Computed values

According to HISS, HfMnIrGe (F-43m) has an average electron effective mass of 0.56 m_e. According to PBEsol+SOC, LaNi4Si (Cmmm) has an average DOS within approximately ±0.2 eV of the Fermi level of 0.622 states/eV per atom. At the r2SCAN level, Fe2Rh5Pt (I4/mmm) (+3% biaxial strain in the (001) plane) shows an average DOS within approximately ±0.2 eV of the Fermi level of 0.778 states/eV per atom, a spin polarisation near the Fermi level of -8.22 %, a maximum local spin moment of 3.392 μB, a strain energy Es of 21.10 meV atom⁻¹ and a mean in-plane stress (negative in compression) of 7.926 GPa. According to HISS+SOC, Pt2Pb5 (R-3m) has a calculated bandgap energy of 0.00 eV. According to PBEsol, CsInSnF6 (P312) has a ΔEf of -2.45 eV per atom. According to LDA, NiCO5 (P1) (spins up-up-down-down) has a maximum local spin moment of 0.822 μB and a ΔE with respect to the FM-start solution of -0.214 meV per Ni atom. At the TM level, CsCl-type ruthenium monosilicide (Pm-3m) shows a volume of 12.4 Å³/atom. According to LDA, indium(II) selenide (InSe) (P63/mmc) (started as wurtzite) has an average DOS within approximately ±0.2 eV of the Fermi level of 0.516 states/eV per atom and an avg. Fermi velocity vF of 5.986 10⁵ m/s. At the r2SCAN level, CoPt2Cu5 (I4/mmm) (remark: doubtful) shows a net magnetic moment μ of 0.25 Bohr magnetons per atom. At the SevenNet-0 (machine-learned potential) level, Sc8BiSbTe6 (Fmm2) shows a volume of 25.9 Å³/atom. At the LDA level, GaCoF6 (R-3) (at 7.5 GPa) shows an average DOS within approximately ±0.2 eV of the Fermi level of 0.875 states/eV per atom, a spin polarisation near the Fermi level of -99.67 % and a maximum local spin moment of 3.029 μB. According to PBEsol, ZrPo (P63/mmc) (+1.5% uniaxial strain along [1-100]) has an average DOS within approximately ±0.2 eV of the Fermi level of 0.336 states/eV per atom, a strain energy Es of 1.356 meV atom⁻¹ and a uniaxial stress (+ tensile, − compressive) of 1.237 GPa. According to r2SCAN, Mg3Cd4Se7 (R3m) (on the lattice of Mg3Zn4Se7) has an average electron effective mass of 0.18 m_e. According to r2SCAN, Pd2B (Pnnm) (-0.8% uniaxial strain along [010]) has a volume of 12.7 Å³/atom. In experiments on unstrained Pd2B (Pnnm), the volume is 12.47 Å³/atom (diffraction). According to r2SCAN, Ti2WCr3 (P4/mmm) has a calculated bandgap energy of 0.00 eV. At the HSE06 level, Cs2RbTaS2Se2 (Fmm2) shows a lattice constant a of 10.87 angstrom, a length of lattice vector b of 13.39 angstrom, a c of 8.508 angstrom, a crystal density of 4.048 g/cm3 and an average nearest-neighbor distance of 2.753 angstrom. According to SevenNet-l3i5 (machine-learned potential), PdGa6 (P4/mmm) (remark: doubtful: it relaxed to a cell whose proportions differ from the given one's by over 8%) has a ΔEf of -0.14 eV per atom. At the HSE06 level, LiCoSi2O6 (R3) shows a volume of 7.8 Å³/atom. According to HSE06, V6N (P-31m) (on the lattice of Mn6N) has an average DOS within approximately ±0.2 eV of the Fermi level of 0.725 states/eV per atom. At the BEEF-vdW level, OsCl4 (Cmmm) shows a volume of 26.6 Å³/atom. At the PBEsol+DMFT level, TiGa2 (Cmmm) (-2.4% uniaxial strain along [010]) shows a calculated bandgap energy of 0.00 eV. At the PET-OMAD-S (machine-learned potential) level, SrPb2SnTe3S (Pm) shows a volume of 32.1 Å³/atom. According to r2SCAN, Pb2Zn2SeTe3 (P3m1) has a lattice constant a of 4.356 angstrom, a c of 17.13 angstrom, a crystal density of 5.941 g/cm3 and an average nearest-neighbor distance of 2.710 angstrom. At the PBEsol level, MnRhNiIn (Pmmm) shows a crystal density of 9.670 g/cm3, an average nearest-neighbor distance of 2.655 angstrom, a lattice constant a of 3.444 angstrom, a length of lattice vector b of 4.042 angstrom, a c of 4.088 angstrom and an average nearest-neighbor distance at the 12-coordinate In site of 2.734 angstrom. At the optB86b-vdW level, Ca3Nb2TiO9 (P-3m1) shows an average DOS within approximately ±0.4 eV of the Fermi level of 0.219 states/eV per atom. At the PBEsol level, InAl3N3P (Cm) shows a lattice constant a of 12.58 angstrom, a length of lattice vector b of 3.318 angstrom, a c of 6.422 angstrom, a crystal density of 3.684 g/cm3, an average nearest-neighbor distance of 1.952 angstrom and a lattice angle β of the conventional cell of 115.3 deg. At the r2SCAN+D3(BJ) level, Sn5SSe5Te4 (P3m1) shows a ΔEf of -0.30 eV per atom. According to PBEsol, TaNbNiAl5 (Pmm2) (remark: without LO-TO splitting) has a highest-frequency Γ mode without LO–TO splitting of 390 cm⁻¹. According to r2SCAN, cobalt metal (Co) (Fm-3m) has a net magnetic moment μ of 1.82 Bohr magnetons per atom. In experiments on Co (Fm-3m), the saturation moment per atom is 1.7 μB (close-packed cubic). According to PET-OMat-S+D3(BJ) (machine-learned potential), Mg2CdCl6 (C2/m) has a ΔEf of -1.88 eV per atom. According to PBEsol, ordered Cd0.5Zn0.5Te (R3m) (-3% biaxial strain in the (0001) plane) has a lattice constant a of 4.289 angstrom, a c of 22.28 angstrom, a crystal density of 6.077 g/cm3, an average nearest-neighbor distance of 2.647 angstrom, a shortest bond length from Cd to its first coordination sphere of 2.740 angstrom and a longest center-to-vertex distance in the Cd coordination polyhedron of 2.773 angstrom. According to PET-OMAD-S (machine-learned potential), La4SnTe4 (C2/m) has a ΔEf of -1.21 eV per atom.